According to DFT-HSE06, a (110)-oriented Sc2RuIr surface (Fm-3m, No. 225) (9.0 Å thick film) (remark: doubtful: it includes the strain energy of another functional's geometry) has a surface formation energy of 2.3 J m-2.
At the r2SCAN+D3(BJ) level, TaTi2SiC4 (P3m1, No. 156) shows a formation enthalpy of -0.2 eV atom⁻¹.
At the DFT-HSE06 level, Ba3Ta2TiO9 (P-3m1, No. 164) shows an electronic density of states near the Fermi level (within about 0.4 eV) of 0.207 states/eV per atom and an enthalpy of mixing ΔH_mix from the Pm-3m end members BaTiO3 and BaTaO3 of -34.71 meV per atom.
At the DFT-HSE06 level, As substituting for Ge in TaNb2Ge2 (P4/mbm) (1 in 12) shows an electronic density of states near the Fermi level (within about 0.4 eV) of 0.438 states/eV per atom.
According to DFT-PBEsol, Hf6Sn2Ge (P-62m) has a softest optical mode frequency at q = 0 (negative if unstable) of 80.51 cm-1.
According to DFT-r2SCAN, a neutral missing Y atom (site 1 of 2) in Y2Sc3AlN6 (C2, No. 5) (48 atoms/cell) has a mean radial displacement of the defect's first coordination shell (positive outward) of 0.107 Å and a maximum atomic displacement in the host lattice of 0.227 Å.
At the SevenNet-0 (machine-learned potential) level, FeNi3P2 (C2/c, No. 15) shows a V/N of 11 Å^3/atom.
According to DFT (LDA), a (110)-oriented MgScNiCu surface (F-43m, No. 216) (8.8 Å thick film) has an electronic density of states near the Fermi level (within about 0.2 eV) of 0.687 states/eV per atom.
At the DFT-HSE06 level, a (001)-oriented MnP-type iron arsenide surface (Pnma, No. 62) (8.9 Å thick film) (remark: not the ground state) shows a computed electronic band gap of 0.0 eV. As measured, bulk FeAs (Pnma) has a band gap of 0 eV (metallic, no gap).
According to DFT-HSE06, the (010) surface of SrLaCuSe3 (P21/m) (8.2 Å film) has a computed electronic band gap of 2.5 eV.
At the vdW-DF-C09 level, a neutral Rh vacancy (site 2 of 3) in Ca2Rh4InSb3 (P-4m2) (30-atom cell, from the pure elements) (remark: doubtful: it includes the strain energy of another functional's geometry) shows an energy of formation of 0.8 eV.
At the DFT-HSE06 level, a (11-20)-oriented ScInS2 surface (R-3m, No. 166) (3.7 Å thick film) shows an average distance from each atom to its closest neighbor of 2.589 Å, a film thickness measured between the outermost atomic centers of 1.985 Å and a shortest interatomic distance d_min of 2.445 Å.